Calculations on BaSrInVO6 (F-43m, No. 216) with AM05 yield a volume of 12.9 Å³/atom. With rigid-ion Morse (force field), we obtain for CaSr4O5 (C2/m) (remark: without LO-TO splitting) a highest zone-center phonon of 472 cm-1. Calculations on HgGa4As4Se (R3m, No. 160) with hybrid DFT (HSE06) yield a lattice constant a of 4.053 Å, a lattice constant c of 50.54 Å, a density of 5.947 g/cm³, a mean distance to the nearest neighbour of 2.465 Å, a shortest distance from Hg to its first shell of neighbours of 2.550 Å and a longest distance from Hg to its first shell of neighbours of 2.680 Å. With PBE0, we obtain for SnHg2ZnTe4 (R3m, No. 160) (remark: doubtful) a calculated smallest direct gap of 1.738 eV. Calculations on YMn2GeSi (I4mm) with DFT (LDA) yield a magnetic moment of 0.65 μB/atom. With hybrid DFT (HSE06), we obtain for Ir3Fe (P63/mmc, No. 194) (remark: not the ground state) a magnetic moment of 0.96 μB/atom. Calculations on C5H8F4N2O (C2/c, No. 15) with DD-RSH-CAM yield a calculated band gap of 10.05 eV. Calculations on PbCdSe2 (P63mc) (-1.5% uniaxial strain along [11-20]) with DFT (r2SCAN) yield a volume of 30.4 Å³/atom. With SevenNet-l3i5 (machine-learned potential), we obtain for Cr2Co3Ir3 (Fmmm, No. 69) (+2.25% uniaxial strain along [100]) a volume of 12.4 Å³/atom. Calculations on C8H24Cl2AuN4O8 (P-1) with r²SCAN+D3(BJ) yield a density of states within about 0.4 eV of the Fermi level of 0.060 states/eV per atom. With DFT (LDA), we obtain for COSe (R3m) (+3% biaxial strain in the (10-10) plane) a volume of 20.6 Å³/atom. Calculations on MnPd2Al4 (R-3m, No. 166) with SevenNet-0 (machine-learned potential) yield a volume of 15.4 Å³/atom. With DFT-PBEsol, we obtain for CoAu3Sn4 (P-3m1) a lowest optical phonon at the zone centre (negative if imaginary) of 48.29 cm⁻¹. With HSE06+D3, we obtain for Ga2TeS (P-6m2, No. 187) (P3m1 order with 0% unlike pairs) a calculated band gap of 1.25 eV. Calculations on O1-NiO2 (P-3m1) (+1.5% uniaxial strain along [0001]) with r²SCAN+D3(BJ) yield an electron effective mass of 0.87 m_e. Calculations on HfPd (P4/nmm, No. 129) (+1.5% biaxial strain in the (110) plane) with DFT (r2SCAN) yield a density of states within about 0.2 eV of the Fermi level of 0.798 states/eV per atom, an energy relative to the unstrained cell of 7.122 meV/atom and a mean in-plane stress, positive in tension of 3.905 GPa. With DFT-PBEsol, we obtain for Fe5Sn (Cmmm) a formation energy of 0.09 eV/atom. With DFT (r2SCAN), we obtain for SnSi5N8 (Pm, No. 6) (+6.75% shear strain between [010] and [001]) an electron effective mass of 0.51 m_e. Calculations on Au2CuIn (I4/mmm, No. 139) with hybrid DFT (HSE06) (remark: doubtful: it includes the strain energy of another functional's geometry) yield an energy relative to the Pmmn structure of 4.99 meV/atom. Calculations on Pt3Fe4 (R3, No. 146) with DFT-PBEsol yield an elastic constant C13 of 132.0 GPa, an elastic constant C33 of 357.7 GPa, an elastic constant C44 of 64.20 GPa, a largest spin moment on one atom of 2.805 μB, a Poisson's ratio (Hill average) of 0.347 and a longitudinal speed of sound in a polycrystal of 4.693 km/s. With HISS+SOC, we obtain for C6H14N2Te10 (P-1, No. 2) (-2.4% uniaxial strain along [100], other dimensions held) a calculated band gap of 1.39 eV. With rev-vdW-DF2, we obtain for 4Hb-tantalum diselenide (-1.6% uniaxial strain along [11-20]) a volume of 21.5 Å³/atom. Experiment gives unstrained TaSe2 (P63/mmc) a volume of 21.75 Å³/atom (diffraction). With DFT-PBEsol, we obtain for Ni2In (Pnma, No. 62) a volume of 13.3 Å³/atom. Experimentally, Ni2In (P63/mmc) has a volume of 12.97 Å³/atom (diffraction). With DFT-PBEsol, we obtain for Pb3Si3N8 (P-6, No. 174) a lowest optical phonon at the zone centre (negative if imaginary) of -203.4 cm⁻¹.